crystal; space group; system; functional; result; observed
Ti3PtN; R-3c; -; r2SCAN; net magnetic moment μ 0.00 Bohr magnetons per atom; -
L11 PdAg; R-3m; face: (0 1 2), rich: Ag; r2SCAN; "minimum surface energy among (012) terminations at the Ag-rich end of the chemical potential range 1.04 J/m^2; (012) work function (most stable termination, Ag-rich limit) 4.48 eV"; -
TiSn2O6; P42/mnm; -; r2SCAN; "hydrogenic donor binding energy 43.1 meV; donor Bohr radius 7.0 angstrom; static permittivity εs in the screened Coulomb potential of a point charge 23.3"; -
AgCuZnGeTe4; I-4; -; HSE06; "theoretical minimum direct energy gap 0.37 eV; theoretical band gap including spin-orbit coupling 0.13 eV"; -
BaYFeO4; Pnma; -; r2SCAN+U; volume 13.8 Å³/atom; volume 13.70 Å³/atom (295 K, diffraction)
ScHf5N5; C2/m; -; r2SCAN+rVV10; E_form -1.90 eV/atom; -
Mn2Al; I4/mmm; -; r2SCAN+rVV10; volume 13.3 Å³/atom; -
Sr2Ti3O8; C2/m; manganese at the titanium position (Mn_Ti); the study of a defect (r2SCAN, against HSE06's band edges); "energy of formation of the defect with the Fermi energy at the gap centre, in the growth limit that favours it -0.30 eV; formation energy of the defect on its preferred site (Fermi level at midgap, most favourable chemical potentials) -0.30 eV"; -